Computed values

In experiments on In2S3 (R-3c), the volume is 21.83 Å³/atom (diffraction). We ran r²SCAN+D3(BJ)-ATM on In₂S₃ (diindium trisulfide) in No. 55 and found that its average volume per atom is 24.2 A^3/atom. When AgCuIn₂Te₄ (silver copper indium telluride) in No. 121 is calculated with HSE06, the average volume per atom is 32.2 A^3/atom.